DFT results

HSE06 predicts that the ordered ZnS0.6Se0.4 (0 1 0) surface (Imm2) (9.7 Å thick) has a valence band maximum below the vacuum level of 6.33 eV.

PBEsol+D3(BJ) gives the CdGePAs (0 1 0) surface (Cc) (8.2 Å thick) a valence band maximum below the vacuum level of 5.15 eV.

r2SCAN+D3(BJ) predicts that the RbHS (11-20) surface (R3m) (10.3 Å thick) has a valence band maximum below the vacuum level of 4.86 eV.

LDA gives a 2D slab of SnSe2 (R-3m) (5-layer) a valence band maximum below the vacuum level of 6.21 eV.

PBEsol predicts that the (100) surface of InGa3N4 (I-42m) (4.6 Å film) has a valence band maximum below the vacuum level of 4.67 eV.

r2SCAN predicts that a thin film exposing the (10-10) face of Rb2NaRhBr6 (around 13 Å in thickness, indices relative to the ordered structure's axes, outermost Rb exchanged for K) has a valence band maximum below the vacuum level of 5.78 eV.

PBEsol predicts that a chlorine-on-iodine substitution (ClI) (site 1 of 2) in a sheet of ZrI2 (site fraction 1/24) has a valence band maximum below the vacuum level of 4.09 eV.

HSE06 predicts that the Rb5Au3O2 (1 0 0) surface (Pbam) (7.3 Å thick) has a valence band maximum below the vacuum level of 3.40 eV.

PBEsol+D3(BJ) gives the (100) surface of KH2N (P21212) (9.2 Å film) a valence band maximum below the vacuum level of 3.35 eV.

r2SCAN gives the alpha-V2O5 (1 0 0) surface (5.3 Å thick) a valence band maximum below the vacuum level of 8.66 eV.

HSE06 predicts that a sheet of BSe has a valence band maximum below the vacuum level of 6.30 eV.

r2SCAN+D3(BJ) predicts that a 2D slab of Hf2TiS5Se (Cm) (1L) has a valence band maximum below the vacuum level of 6.29 eV.

HSE06 predicts that the CaMnF6 (0 1 0) surface (C2/m) (14.3 Å thick) has a valence band maximum below the vacuum level of 9.72 eV.

vdW-DF-C09 predicts that a 2D slab of InCrS3 has a valence band maximum below the vacuum level of 5.97 eV.

HISS predicts that the Mo2VO6 (0 0 1) surface (P42/mnm) (4.2 Å thick) (remark: doubtful: this k-mesh is coarse for a metal) has a valence band maximum below the vacuum level of 6.56 eV.

PBEsol predicts that the BaScAuTe3 (0 1 0) surface (P21/m) (13.0 Å thick) has a valence band maximum below the vacuum level of 4.60 eV.

r2SCAN predicts that the LiSrP (11-20) surface (P-6m2) (8.5 Å thick) has a valence band maximum below the vacuum level of 2.95 eV.

TASK gives a sheet of PbAt2 (R-3m) (2 layers) a valence band maximum below the vacuum level of 6.12 eV.

rVV10 predicts that a 2D slab of HfPt2Se3Te3 (Cm) (1L) (remark: doubtful) has a valence band maximum below the vacuum level of 4.72 eV.

LDA predicts that a sheet of InSbSSe2 (P3m1) (1 layer) (remark: doubtful) has a valence band maximum below the vacuum level of 5.33 eV.

MGGAC predicts that the ordered In0.8Al0.2P (1 0 0) surface (I-4m2) (4.1 Å thick) has a valence band maximum below the vacuum level of 5.99 eV.

Experimentally, SnSe (orthorhombic (GeS-type, Pnma)) has an ionisation energy of 4.92 eV ((100) face, XPS secondary cut-off). HSE06 predicts that a 2D slab of α-SnSe (3-layer) has a valence band maximum below the vacuum level of 4.73 eV.

HISS predicts that a (11-20) film of PbSnTe2 (about 9 Å thick ({110} on the underlying cubic axes)) has a valence band maximum below the vacuum level of 4.88 eV.

r2SCAN gives the Hf3N4 (0 0 1) surface (C2/m) (10.8 Å thick) a valence band maximum below the vacuum level of 5.45 eV.